r²SCAN run on orthorhombic Ge3Si7 in Imm2, ε_[010] = -0.5%, uniaxial finished: wavenumber of the lowest-lying optical phonon at the Brillouin zone centre (negative if imaginary) = 84.59 1/cm
GGA-PBEsol run on trigonal HgZnSeTe in P3m1 (remark: without LO-TO splitting) finished: maximum zone-center phonon frequency (no LO-TO splitting) = 219 1/cm
GGA-PBEsol run on tetragonal AgAl3As2Se2 in P-4m2 finished: enthalpy of formation = -0.49 eV atom⁻¹
GGA-PBEsol run on NbAu in Cmme finished: density of states within about 0.2 eV of the Fermi energy = 0.601 states/eV per atom, mean magnitude of the group velocity on the Fermi surface = 5.289 10⁵ m/s, Voigt–Reuss–Hill shear modulus = 36.93 GPa, aggregate Young's modulus Y (VRH) = 103.9 GPa, VRH Poisson's ratio = 0.407, speed of sound (longitudinal, polycrystalline) = 4.087 km s⁻¹
r²SCAN run on MgAlIn2 in I-4m2, -3% biaxial strain in the (001) plane finished: a-axis lattice constant = 4.236 Å, c lattice constant = 9.680 Å, ρ = 5.371 g/cm^3, mean nearest-neighbor separation = 2.995 Å, shortest Mg–neighbor distance in the first coordination shell = 2.995 Å, d_max from Mg to its first coordination shell = 3.216 Å
MS2 run on tetragonal cobalt distannide in I4/mcm, ε_[110] = -1.5%, uniaxial finished: density of states within about 0.2 eV of the Fermi energy = 0.444 states/eV per atom
r2SCAN+D3(BJ) run on tetragonal LiBeAs in P4/nmm finished: cell volume per atom = 14.1 A^3/atom; vs lab value: volume 14.57 Å³/atom (diffraction)
rigid-ion Morse (force field) run on tetragonal Mg2ZnO3 in P4/nmm, ε = +3% along [100], all other strain components zero finished: strain energy per atom = 7.742 meV per atom, σ (uniaxial, tension positive) = 8.507 GPa